First-principles data

compound	symmetry	theory	remark	highest zone-center phonon [cm⁻¹]	experimental value
cubic ZrO2	Fm-3m	DFT-PBEsol	without LO-TO splitting	566	ZrO2 (monoclinic, P21/c): highest zone-centre phonon 753 cm⁻¹ (powder, Raman spectroscopy)